We ran PBE+D3 on trigonal Cd2Zn2S3Te [P3m1, no. 156] (remark: doubtful) and found that its elastic constant C44 is 7.87 GPa, its Poisson's ratio (Hill average) is 0.395, its longitudinal speed of sound in a polycrystal is 3.901 km/s, its transverse speed of sound in a polycrystal is 1.627 km/s and its elastic Debye temperature is 188.6 K. We ran MEAM (force field) on tetragonal Mn3Fe3Ni2 [P4mm, no. 99] and found that its elastic constant C44 is 66.41 GPa and its Poisson's ratio (Hill average) is 0.355. When hexagonal InCuGa2O4 [P-6m2, no. 187] is calculated with PBE, the elastic constant C44 is 36.80 GPa, the Poisson's ratio (Hill average) is 0.298, the longitudinal speed of sound in a polycrystal is 5.847 km/s, the transverse speed of sound in a polycrystal is 3.138 km/s and the elastic Debye temperature is 452.0 K. We ran PET-OMat-S (machine-learned potential) on rhombohedral CrTiCN [R3m, no. 160] (remark: not the ground state) and found that its elastic constant C44 is 81.43 GPa, its Poisson's ratio (Hill average) is 0.293, its longitudinal speed of sound in a polycrystal is 7.965 km/s, its transverse speed of sound in a polycrystal is 4.312 km/s and its elastic Debye temperature is 678.8 K. We ran SevenNet-0+D3(BJ) (machine-learned potential) on Bi2GaInO6 [P-6m2] and found that its elastic constant C44 is 60.79 GPa. We ran Stillinger-Weber (force field) on trigonal Zn3SSeTe [P3m1, no. 156] and found that its elastic constant C44 is 29.72 GPa, its Poisson's ratio (Hill average) is 0.323, its longitudinal speed of sound in a polycrystal is 5.272 km/s, its transverse speed of sound in a polycrystal is 2.694 km/s and its elastic Debye temperature is 311.9 K. When trigonal In2GaAlO4 [P-3m1, no. 164] is calculated with PBEsol, the elastic constant C44 is 51.54 GPa. We ran MACE-MPA-0 (machine-learned potential) on trigonal InSc2AlN4 [P3m1, no. 156] and found that its elastic constant C44 is 61.55 GPa. When trigonal Mg4GeSiO8 [P3m1, no. 156] is calculated with PET-OMat-S (machine-learned potential), the elastic constant C44 is 68.29 GPa, the Poisson's ratio (Hill average) is 0.274, the longitudinal speed of sound in a polycrystal is 7.264 km/s, the transverse speed of sound in a polycrystal is 4.055 km/s and the elastic Debye temperature is 602.7 K. We ran PET-OMat-S (machine-learned potential) on tetragonal NiGa2Se4 [I-42m, no. 121] and found that its elastic constant C44 is 15.17 GPa, its Poisson's ratio (Hill average) is 0.297, its longitudinal speed of sound in a polycrystal is 3.185 km/s, its transverse speed of sound in a polycrystal is 1.712 km/s and its elastic Debye temperature is 196.8 K. When MnCoNi6 [P4/mmm] is calculated with MEAM (force field), the elastic constant C44 is 109.9 GPa, the Poisson's ratio (Hill average) is 0.308, the longitudinal speed of sound in a polycrystal is 5.827 km/s, the transverse speed of sound in a polycrystal is 3.070 km/s and the elastic Debye temperature is 457.7 K. When tetragonal HfCrN2 [P4/mmm, no. 123] is calculated with PET-OMat-S (machine-learned potential), the elastic constant C44 is 93.25 GPa, the Poisson's ratio (Hill average) is 0.255, the longitudinal speed of sound in a polycrystal is 6.216 km/s, the transverse speed of sound in a polycrystal is 3.564 km/s and the elastic Debye temperature is 536.8 K. When hexagonal RuAl5Cu [P-6m2, no. 187] is calculated with SevenNet-l3i5 (machine-learned potential), the elastic constant C44 is 30.06 GPa, the Poisson's ratio (Hill average) is 0.376, the longitudinal speed of sound in a polycrystal is 5.849 km/s, the transverse speed of sound in a polycrystal is 2.608 km/s and the elastic Debye temperature is 355.5 K. When Ta2NbC3 [P-62c] is calculated with PET-OMat-S (machine-learned potential), the elastic constant C44 is 121.7 GPa. When tetragonal CeRhAg2In3 [P-4m2, no. 115] is calculated with MACE-MPA-0 (machine-learned potential), the elastic constant C44 is 28.48 GPa. We ran PET-OMAD-S (machine-learned potential) on Ga2CS [P3m1] and found that its elastic constant C44 is 36.35 GPa, its Poisson's ratio (Hill average) is 0.242, its longitudinal speed of sound in a polycrystal is 5.833 km/s, its transverse speed of sound in a polycrystal is 3.405 km/s and its elastic Debye temperature is 448.0 K. When tetragonal ordered Sn0.25Si0.75 [P-4m2, no. 115] is calculated with GFN1-xTB (tight binding), the elastic constant C44 is 38.20 GPa. When tetragonal Ge2TiZrO6 [P4/mmm, no. 123] is calculated with SevenNet-l3i5 (machine-learned potential), the elastic constant C44 is 39.79 GPa, the Poisson's ratio (Hill average) is 0.337, the longitudinal speed of sound in a polycrystal is 7.137 km/s, the transverse speed of sound in a polycrystal is 3.540 km/s and the elastic Debye temperature is 505.1 K. We ran MACE-MPA-0 (machine-learned potential) on tetragonal CoNiIn2 [P4/mmm, no. 123] and found that its elastic constant C44 is 71.57 GPa, its Poisson's ratio (Hill average) is 0.329, its longitudinal speed of sound in a polycrystal is 4.468 km/s, its transverse speed of sound in a polycrystal is 2.253 km/s and its elastic Debye temperature is 302.0 K. When InGaAlAs3 [P3m1] is calculated with PET-OMat-S (machine-learned potential), the elastic constant C44 is 28.35 GPa, the Poisson's ratio (Hill average) is 0.264, the Vickers hardness (empirical estimate) is 4.815 GPa, the longitudinal speed of sound in a polycrystal is 4.591 km/s, the transverse speed of sound in a polycrystal is 2.601 km/s and the elastic Debye temperature is 292.1 K. We ran PET-OMAD-S+D3(BJ) (machine-learned potential) on beta-InSe and found that its elastic constant C44 is 7.37 GPa and its Poisson's ratio (Hill average) is 0.321. When Ca2MnVO6 [P4/mmm] is calculated with SevenNet-0 (machine-learned potential), the elastic constant C44 is 65.67 GPa. When trigonal Te is calculated with revPBE+D3(BJ), the elastic constant C44 is 60.61 GPa, the Poisson's ratio (Hill average) is 0.228, the longitudinal speed of sound in a polycrystal is 3.506 km/s, the transverse speed of sound in a polycrystal is 2.082 km/s and the elastic Debye temperature is 219.2 K. In experiments on it, the C44 is 30.94 GPa (trigonal, single crystal, 298 K), the Poisson's ratio is 0.33 (hexagonal), the longitudinal speed of sound is 2610 m/s, the transverse speed of sound is 1.41 km/s (polycrystal, 98% dense, ultrasonic pulse-echo) and the Debye temperature is 153 K (low temperature limit). When trigonal LaBiS3 [P3m1, no. 156] is calculated with PET-OMat-S (machine-learned potential), the elastic constant C44 is 23.14 GPa. When rhombohedral MgTiO3 [R3m, no. 160] is calculated with rigid-ion Morse (force field) (remark: doubtful: the cell is unstable against strain in DFT), the elastic constant C44 is 2.31 GPa and the Poisson's ratio (Hill average) is 0.396. We ran MACE-MPA-0 (machine-learned potential) on hexagonal CsCa4AsO3 [P-6m2, no. 187] and found that its elastic constant C44 is 10.97 GPa, its Poisson's ratio (Hill average) is 0.313, its longitudinal speed of sound in a polycrystal is 4.350 km/s, its transverse speed of sound in a polycrystal is 2.270 km/s and its elastic Debye temperature is 254.6 K. We ran PBEsol on cubic CuSe [F-43m, no. 216] and found that its elastic constant C44 is 15.69 GPa, its Poisson's ratio (Hill average) is 0.443, its longitudinal speed of sound in a polycrystal is 3.950 km/s, its transverse speed of sound in a polycrystal is 1.267 km/s and its elastic Debye temperature is 158.9 K. We ran PET-OMat-S (machine-learned potential) on hexagonal Ru2PtNi [P-6m2, no. 187] and found that its elastic constant C44 is 82.72 GPa, its Poisson's ratio (Hill average) is 0.331, its longitudinal speed of sound in a polycrystal is 5.347 km/s, its transverse speed of sound in a polycrystal is 2.687 km/s and its elastic Debye temperature is 375.7 K. We ran PET-OMat-S (machine-learned potential) on tetragonal NiCu2Al3 [P4/mmm, no. 123] and found that its elastic constant C44 is 87.26 GPa and its Poisson's ratio (Hill average) is 0.358. When tetragonal YIn4N5 [I4/m, no. 87] is calculated with PET-OMAD-S+D3(BJ) (machine-learned potential), the elastic constant C44 is 107.6 GPa, the Poisson's ratio (Hill average) is 0.257, the longitudinal speed of sound in a polycrystal is 6.203 km/s, the transverse speed of sound in a polycrystal is 3.547 km/s and the elastic Debye temperature is 503.8 K. When CdHgS2 [R3m] is calculated with PBE, the elastic constant C44 is 14.24 GPa, the Poisson's ratio (Hill average) is 0.356, the longitudinal speed of sound in a polycrystal is 3.553 km/s, the transverse speed of sound in a polycrystal is 1.679 km/s and the elastic Debye temperature is 188.5 K. We ran MACE-MPA-0 (machine-learned potential) on Be3CdS2Te2 [R3m] (on the lattice of Be3ZnS2Te2) and found that its elastic constant C44 is 22.82 GPa.